First-principles data

| formula | space group | case | method | remark | result | measured |
|---|---|---|---|---|---|---|
| HfSiO4 (hafnium silicate) | No. 51 | - | r2SCAN meta-GGA | doubtful: it includes the strain energy of another functional's geometry | ΔEf -3.25 eV atom⁻¹ | HfSiO4 (I41/amd): formation enthalpy -2050 kJ/mol (powder, 298 K, drop solution calorimetry) |
| ordered Sn0.5Si0.5O2 | No. 141 | (110) facet, film 7.0 angstroms in thickness | DFT (PBE) | - | E_vac − E_VBM 7.86 eV | - |
| ordered Ga0.5Al0.5P | No. 160 | (11-20) facet, film 3.9 angstroms in thickness | RPBE | - | E_vac − E_VBM 5.67 eV | - |
| AlBr3 (aluminum bromide) | No. 12 | nanosheet, 1 monolayer | PBEsol+D3(BJ) | - | calculated minimum direct band gap 4.058 eV | - |